First-principles data

ordered FeSn0.5Si0.5 (space group P-6m2, #187), under 9 GPa pressure by GGA-PBEsol => volume per atom 13.9 Å^3/atom
ordered AlP0.8As0.2 (space group I-4, #82), under uniaxial strain of +2.4% in the [001] direction by r²SCAN => volume per atom 21.1 Å^3/atom
ordered InP0.5As0.5 (space group P3m1, #156), ordering with P3m1 symmetry, 12% of pairs unlike by PET-OMat-S (machine-learned potential) => total energy with respect to the P3m1 configuration with 25% unlike-atom pairs -0.326 meV atom⁻¹
Bi2SbS3 (space group P3m1) by PBE+D3(BJ) => N(E) within ~0.4 eV of E_F 0.151 states/eV per atom
GeI2LaLu, sheet, under an in-plane biaxial strain of +1.2% by GGA-PBEsol => mean distance to the closest neighbouring atom 3.023 Å, thickness between the outermost atoms 7.075 Å, shortest center-to-vertex distance in the Ge coordination polyhedron 2.875 Å, longest Ge bond length in the first coordination shell 3.000 Å
ScGaN2 (space group P4/mmm), at 6 GPa by GGA-PBE => bulk modulus K 216 GPa
ordered Cd0.8Hg0.2Se (space group R3m, #160) by Stillinger-Weber (force field) => bulk modulus K 53 GPa
ordered In0.4Ga0.6N (space group R3m, #160) by GGA-PBE => volume per atom 13.5 Å^3/atom
NbSi4C4Sn (space group Imm2) by MACE-MPA-0 (machine-learned potential) => lowest q = 0 optical phonon frequency ν_opt (minus sign if imaginary) -77.82 cm-1
B2CoFe2Mn (space group Cm, #8), (001) in-plane biaxial strain of -1.6% by GGA-PBE => longest B bond length in the first coordination shell 2.175 Å, lattice strain Δd/d_0 of the (001) planes 1.159 %
ordered HfS1.25Te0.75 (space group Pm, #6), under uniaxial strain of +3% in the [010] direction by rev-vdW-DF2 => N(E) within ~0.4 eV of E_F 0.109 states/eV per atom
Ca2LuO6Ta (space group P4/mmm, #123) by HSEsol => calculated VBM–CBM gap 2.40 eV
O9Sr3Ti2Zr (space group P-3m1, #164) by MACE-MPA-0 (machine-learned potential) => volume per atom 13.1 Å^3/atom
B2 nickel monoaluminide (space group Pm-3m, #221), +1.6% (110) biaxial strain, out-of-plane dimension fixed by GGA-PBE => N(E) within ~0.2 eV of E_F 0.428 states/eV per atom, mean carrier speed at the Fermi energy 7.188 10⁵ m/s, E_strained − E_unstrained 6.989 meV atom⁻¹, mean biaxial stress (tension positive) 5.515 GPa
O3-NaCrO2 (space group R-3m) by GGA-PBE (remark: not the ground state) => largest atomic spin magnetic moment 2.426 μB
2H-Si0.5Ge0.5, (0001) in-plane biaxial strain of -2.4% by HSE06@PBE => calculated min. direct gap 1.544 eV
Al2AsCTl (space group P4mm, #99), +3% (001) biaxial strain, out-of-plane dimension fixed by GGA-PBEsol => E_strained − E_unstrained 17.21 meV atom⁻¹, mean biaxial stress (tension positive) 4.362 GPa
HfKLaO6Ti (space group Pmm2, #25), (100) in-plane biaxial strain of +1.2% by MACE-MPA-0 (machine-learned potential) => volume per atom 13.6 Å^3/atom
Ba3Ti2SnO9 (space group Cmmm) by HSE03 => calculated VBM–CBM gap 3.54 eV
rock salt indium antimonide (space group Fm-3m, #225) by GGA-PBEsol => N(E) within ~0.2 eV of E_F 0.613 states/eV per atom, G_Hill 14.27 GPa, Young's modulus E in the Hill approximation 39.58 GPa, second-order elastic constant C11 124.2 GPa, second-order elastic constant C12 25.15 GPa, second-order elastic constant C44 4.00 GPa; vs lab value: InSb (F-43m): shear modulus = 22.1 GPa (isotropic average of measured elastic constants); InSb (zincblende, F-43m): Young's modulus = 61.9 GPa (isotropic polycrystal average)
K3P (space group P63/mmc) by PET-OMAD-S (machine-learned potential) => second-order elastic constant C44 5.19 GPa, Hill-averaged Poisson ratio 0.301, longitudinal acoustic velocity (polycrystalline average) 3.561 km/s, v_t (polycrystal) 1.900 km/s, Θ_D (elastic) 194.8 K
AlClLiP (space group R3m, #160) by GGA-PBEsol => formation energy from the elements -0.27 eV/atom
O5SnW (space group I4mm, #107) by PW91 => calculated min. direct gap 1.701 eV
AlAsGa3Sb3 (space group Amm2, #38), (001) in-plane biaxial strain of +2.4% by CHGNet 0.3.0 (machine-learned potential) => E_strained − E_unstrained 2.959 meV atom⁻¹, mean biaxial stress (tension positive) 0.662 GPa
BN2Sc (space group P3m1, #156) by rSCAN (remark: doubtful) => electron effective mass m* 1.59 m_0
MnS2 (space group Pa-3), -1.5% uniaxial strain along [111] by HSE => total magnetic moment per atom 0.33 μB per atom
PbSO4 (space group Pmn21) by HSE06@PBE => calculated min. direct gap 5.485 eV
SrPbTi2O6 (space group Fm-3m) by RPBE => volume per atom 12.7 Å^3/atom
Ni3Ga (space group Pm-3m) by r²SCAN => volume per atom 11.1 Å^3/atom
Mo4SSeTe6 (space group Pm, #6) by PBE+D3(BJ) => harmonic mean of the directional hole effective masses 1.345 m_0
lutetium tantalate (space group P2/c, #13), +1.5% strain along the [100] axis, no transverse cell relaxation by GGA-PBE (remark: doubtful: this method may have relaxed the cell to another structure than the given one) => mean distance to the closest neighbouring atom 1.991 Å, shortest center-to-vertex distance in the O coordination polyhedron 1.908 Å, longest O bond length in the first coordination shell 2.203 Å
AlB2-type niobium diboride by GGA-PBE => formation energy from the elements -0.72 eV/atom; vs lab value: formation enthalpy = -251 kJ/mol